Crystal, Space group, System, Theory, Result, measured
CaCs2Br4, I4/mmm, -, HSE06, computed Eg (direct) 5.73 eV, -
GeCl2, Pnma, -, r2SCAN, mh* along the heaviest direction 3.24 m₀; energy separation between the highest and second-highest valence bands at the VBM k-point 0.14 eV; smallest splitting between the lowest and next conduction bands near the conduction band minimum 0.00 eV; minimum splitting between the top two valence bands near the VBM 0.07 eV; average effective mass of the heavier carrier (r2SCAN) 2.29 m₀; r2SCAN ratio of the larger to the smaller of the average electron and hole effective masses 2.88, -
LaB3O6, C2/c, compare: structure, PBEsol, V_PBEsol 10.43 Å³ per atom; E_f (PBEsol) -2.826 eV/atom, volume = 10.53 Å³/atom (diffraction)
NaBeF3, R-3c, -, r2SCAN+rVV10, mass per unit volume 2.49 g/cc; ΔE vs. competing phases 83 meV/atom; cohesive energy per atom 4.81 eV/atom, -
YKI3, P63/m, -, "r2SCAN+rVV10, from the optical spectrum", free-carrier plasma frequency ωp 2.01 eV, -
CsSn2Br5, I4/mcm, -, an optimally tuned hybrid with spin-orbit coupling, computed band gap 3.9 eV, "optical gap = 3.3 eV (powder, diffuse reflectance)"
orthorhombic TlF, Pbcm, -, r2SCAN+rVV10, low-frequency dielectric constant 20, -
Al2Tl2Sb2O7, P-3m1, -, r2SCAN, ε_elec from r2SCAN 3.70, -